DFT results

According to GGA-PBEsol, RuRhNi2Cu8 in I4/mmm has a compression modulus of 196 GPa. At the HSE06 level, CdSe in P42/mnm (+1.5% biaxial strain in the (100) plane) shows a calculated bandgap of 1.58 eV. Experimentally, unstrained CdSe (hexagonal, P63mc) has a band gap of 1.74 eV. According to MACE-MPA-0 (machine-learned potential), Mo4CrSi3 in I4/mcm (-0.5% biaxial strain in the (100) plane) has a ΔE vs. the undeformed cell of 0.924 meV/atom and an average in-plane stress (tensile positive) of -2.199 GPa. According to MACE-MPA-0 (machine-learned potential), CoPt2 in I4/mmm has an average volume per atom of 14.3 Å³/atom. At the r²SCAN level, Rh3Li2 in R-3m (on the lattice of Rh3Ni2) shows a ⟨dNN⟩ of 2.526 Å and a mean distance d_avg of the 12 nearest atoms from the Li site of 2.623 Å. According to r²SCAN, Sc5In3 in C2/m has a DOS within ~0.4 eV of EF of 0.922 states/eV per atom. At the r2SCAN+D3(BJ) level, COSe in R3m (at 1 GPa) shows a hole effective mass mh* harmonically averaged over directions of 1.960 mₑ. According to HSE06, SrS2 in Pnma has a calculated Eg^dir of 3.026 eV. At the LDA level, HgMoO4 in P2/c shows an average volume per atom of 12.4 Å³/atom. In experiments on HgMoO4 (C2/c), the volume is 13.58 Å³/atom (diffraction). According to PET-OMat-S (machine-learned potential), CrGa2 in P6/mmm has an average volume per atom of 15.0 Å³/atom. At the HSE06+D3 level, C6H2Cl2O4 in P21/c (-2% biaxial strain in the (001) plane) shows a calculated bandgap of 2.01 eV. At the GGA-PBEsol level, Al3B4N7 in R3m (+1% uniaxial strain along [11-20]) shows an average volume per atom of 7.9 Å³/atom. At the HSE06 level, TiNbRu2Co2 in Imm2 (+2.25% biaxial strain in the (010) plane, other dimensions held) shows a calculated bandgap of 0.00 eV. At the r²SCAN level, ordered Ta0.5Nb0.5W3 in P4/mmm shows a density ρ of 17.53 g cm⁻³, a ⟨dNN⟩ of 2.766 Å, a unit-cell edge length a of 4.522 Å, a length of lattice vector c of 6.379 Å and a mean distance d_avg of the 8 nearest atoms from the Nb site of 2.766 Å. At the GGA-PBEsol level, ZnV2O6 in C2 (remark: doubtful: the cell's symmetry or starting geometry may have kept it from a lower structure) shows a minimum first-shell coordination distance d_min of Zn of 1.908 Å and a first-shell Zn bond distance (max.) of 1.969 Å. According to GGA-PBEsol, Mn2Ir4GaAl in P4/mmm has a calculated bandgap of 0.00 eV. At the HSE06 level, AuSbO2 in R-3m (-1% biaxial strain in the (0001) plane) shows an average volume per atom of 17.0 Å³/atom. At the r²SCAN level, ordered Ge0.5Sn0.5C in P3m1 shows a DOS within ~0.4 eV of EF of 0.091 states/eV per atom. According to r²SCAN, AgIn5 in Cmmm (+0.8% biaxial strain in the (100) plane) has a first-shell Ag bond distance (max.) of 3.237 Å and an εzz (z normal to the (100) plane) of -0.745 %. According to BEEF-vdW, PdHgIn4 in Imma has a DOS within ~0.4 eV of EF of 0.363 states/eV per atom. At the LDA level, Ti3TaCo4Ge4 in Pmm2 (remark: doubtful: it includes the strain energy of another functional's geometry) shows an E_f of -0.42 eV/atom. At the evGW0@r2SCAN level, SiSe2 in P21/c shows a calculated Eg^dir of 4.022 eV. At the r2SCAN+D3(BJ) level, SnPt2SSe5 in P3m1 shows an E_f of -0.46 eV/atom. At the HSE06 level, Pb3Zn3S2Se4 in P3m1 shows an E_f of -0.60 eV/atom. At the GGA-PBEsol level, NiGe in P213 shows an isotropic Poisson ratio (VRH) of 0.384, a polycrystalline P-wave velocity of 4.917 km/s, a speed of sound (shear waves, polycrystal) of 2.134 km/s and an elastic-constant Debye temperature TD of 308.0 K. According to BEEF-vdW, Ti3Co5 in Cmmm has a net magnetization of 0.10 μB per atom. At the PET-MAD-S 1.6+D3(BJ) (machine-learned potential) level, C7H3ClN2O2 in P-1 (at 3 GPa) shows an average volume per atom of 10.6 Å³/atom. In experiments on C7H3ClN2O2 (P-1) at ambient pressure, the volume is 12.91 Å³/atom (294 K, diffraction). According to vdW-DF-cx, Mn5Pt in P-62m (on the lattice of Mn5Ni) has a DOS within ~0.2 eV of EF of 1.126 states/eV per atom. According to r2SCAN-L, Fe6O in P-31m has a net magnetization of 2.38 μB per atom. At the GGA-PBEsol level, LaCuCdAs2 in P3m1 (remark: doubtful: the gap is so narrow that the bands may be inverted) shows a conduction-band effective mass of 0.27 mₑ. At the TPSS level, monoclinic KO3Cl (remark: doubtful: it includes the strain energy of another functional's geometry) shows an E_f of -0.67 eV/atom. Measurements on it find a formation enthalpy of -397.9 kJ/mol (298 K). According to HSE06, ScTi3Bi2P2 in P3m1 has a calculated bandgap of 0.00 eV.